{"compound": "GaSb3STe5", "space_group": "R3m", "system": "under 1 GPa", "method": "TASK", "average DOS within approximately ±0.2 eV of the Fermi level [states/eV per atom]": 0.065}
{"compound": "Ta2HfC2Si", "space_group": "I4mm", "method": "WC", "remark": "doubtful: it includes the strain energy of another functional's geometry", "heat of formation [eV/atom]": -0.37}
{"compound": "ZrNb3C4", "space_group": "Pm-3m", "method": "WC", "average DOS within approximately ±0.2 eV of the Fermi level [states/eV per atom]": 0.334}
{"compound": "ordered Mg0.4Cd0.6Se0.6S0.4", "space_group": "Cm", "method": "r²SCAN", "calculated band gap Eg [eV]": 1.89}
{"compound": "Sr2CuO3", "space_group": "Immm", "system": "+1% uniaxial strain along [001]", "method": "r²SCAN", "remark": "without LO-TO splitting", "highest Γ-point phonon frequency [cm^-1]": 532}
{"compound": "BaSr5Se3Te3", "space_group": "Cm", "method": "optB88-vdW", "calculated band gap Eg [eV]": 1.73}
{"compound": "BaHfN2", "space_group": "I-42d", "method": "r²SCAN", "εs": 15.7}
{"compound": "aluminum monoxide (AlO)", "space_group": "Imm2", "method": "r2SCAN+D3(BJ)-ATM", "εs": 6.5}
{"compound": "corundum V2O3", "space_group": "R-3c", "system": "-3% biaxial strain in the (10-10) plane", "method": "MGGAC", "average DOS within approximately ±0.2 eV of the Fermi level [states/eV per atom]": 0.297, "electron spin polarization in an energy window around EF [%]": 96.67, "maximum site-projected spin moment [μ_B]": 1.887, "experimental value": "unstrained V2O3 (R-3c): ordered moment = 1.2 μB (for V)"}
{"compound": "cadmium tetraphosphide (CdP4)", "space_group": "P2_1/c", "system": "keeping the MgP4 lattice", "method": "r²SCAN", "calculated band gap Eg [eV]": 0.37, "experimental value": "unstrained CdP4 (P21/c): band gap = 0.91 eV"}
{"compound": "Au2GeS3", "space_group": "Cc", "method": "PBEsol+D3(BJ)", "remark": "doubtful: it includes the strain energy of another functional's geometry", "heat of formation [eV/atom]": -0.10}
{"compound": "VHfS3Se", "space_group": "P3m1", "method": "LDA", "calculated band gap Eg [eV]": 0.00}
{"compound": "Ca2CdTeO6", "space_group": "R3", "method": "SevenNet-l3i5+D3(BJ) (machine-learned potential)", "Hill shear modulus [GPa]": 40.81, "VRH Young's modulus [GPa]": 109.0, "elastic tensor component C11 [GPa]": 201.8, "elastic tensor component C12 [GPa]": 112.3, "elastic tensor component C13 [GPa]": 72.96, "elastic tensor component C33 [GPa]": 123.7}
{"compound": "Cu2ZnSiSe2Te2", "space_group": "Fmm2", "method": "PET-OMAD-S (machine-learned potential)", "Hill shear modulus [GPa]": 25.12, "VRH Young's modulus [GPa]": 66.44, "isotropic Poisson ratio (VRH)": 0.322, "polycrystalline longitudinal sound velocity [km/s]": 4.127, "aggregate shear-wave velocity VS [km/s]": 2.113, "Debye temperature from elastic constants [K]": 246.5}
{"compound": "YLuAl6", "space_group": "P-6m2", "method": "MGGAC", "remark": "doubtful", "average DOS within approximately ±0.2 eV of the Fermi level [states/eV per atom]": 0.310}
{"compound": "Si3GeSn2", "space_group": "I-4m2", "system": "+3% equibiaxial strain in (001)", "method": "PBEsol", "energy relative to the unstrained structure [meV/atom]": 14.28, "direction-averaged in-plane stress σip (positive for tension) [GPa]": 2.979}
{"compound": "ordered Ge0.3Si0.7", "space_group": "R3m", "method": "AM05", "direction-averaged hole mass mh (harmonic mean) [mₑ]": 0.178}
{"compound": "Ta4Nb4MnFe", "space_group": "Cmmm", "system": "uniaxial strain ε = +1.6% along [010]", "method": "r²SCAN", "lattice constant a [angstrom]": 4.470, "b lattice parameter [angstrom]": 16.50, "c [angstrom]": 4.472, "mass per unit volume [g/cm^3]": 12.14, "mean nearest-neighbour distance [angstrom]": 2.739, "d_min(Fe–first shell) [angstrom]": 2.699}
{"compound": "MgPt6Ga", "space_group": "P4/mmm", "method": "MACE-MPA-0 (machine-learned potential)", "atomic volume [A^3/atom]": 15.4}
{"compound": "SrAuZn2Ga", "space_group": "Imm2", "method": "r2SCAN+SOC", "atomic volume [A^3/atom]": 20.6}
{"compound": "ordered Ge0.5SiSn0.5C", "space_group": "P3m1", "system": "+5.4% shear deformation between [1-100] and [11-20]", "method": "PBEsol", "remark": "doubtful: the k-mesh, or the interpolation on it, may be too coarse", "electron-phonon coupling strength λ": 0.349}
{"compound": "ordered KMgP0.5As0.5", "space_group": "P4mm", "method": "r²SCAN", "mass per unit volume [g/cm^3]": 2.497, "mean nearest-neighbour distance [angstrom]": 2.915, "lattice constant a [angstrom]": 4.494, "c [angstrom]": 7.662, "average distance from the K site to its 13 nearest neighbors [angstrom]": 3.601}
{"compound": "ordered Zr0.5Ti1.5CS", "space_group": "P3m1", "method": "HSE12s", "calculated band gap Eg [eV]": 0.00}
{"compound": "Na2PbGeSe4", "space_group": "Cm", "system": "+2.25% equibiaxial strain in (010)", "method": "PBEsol", "lowest ω_opt(Γ) (< 0 if imaginary) [cm^-1]": 14.00}
{"compound": "Hf2PdTe6", "space_group": "R-3", "method": "LDA", "heat of formation [eV/atom]": -0.58}
{"compound": "Mg3Zr4Al", "space_group": "P4/mmm", "method": "optB86b-vdW", "atomic volume [A^3/atom]": 20.8}
{"compound": "Ga2PbTe4", "space_group": "C2/m", "method": "r²SCAN", "Debye temperature from elastic constants [K]": 144.4}
{"compound": "FrRb2I2Br", "space_group": "Cm", "method": "r2SCAN+SOC", "calculated band gap Eg [eV]": 3.93}
{"compound": "Na2Hf2O5", "space_group": "C2/m", "system": "uniaxial strain ε = +1.5% along [100]", "method": "PBEsol", "atomic volume [A^3/atom]": 16.7}
{"compound": "MoPtAl2", "space_group": "P4/mmm", "system": "keeping the MoCuAl2 lattice", "method": "HISS", "remark": "doubtful: differences from other cells or methods may come from unequal k-meshes, smearings or other settings; without LO-TO splitting", "highest Γ-point phonon frequency [cm^-1]": 386}
{"compound": "KBaSeI", "space_group": "P4/mmm", "method": "PBEsol", "remark": "without LO-TO splitting", "highest Γ-point phonon frequency [cm^-1]": 152}
{"compound": "TiTaWAl", "space_group": "P4mm", "method": "PBEsol+DMFT", "highest long-lived on-site d-electron moment in the paramagnetic (PM) phase [μ_B]": 0.083, "max. instantaneous d moment [μ_B]": 1.606, "mass enhancement factor": 1.042}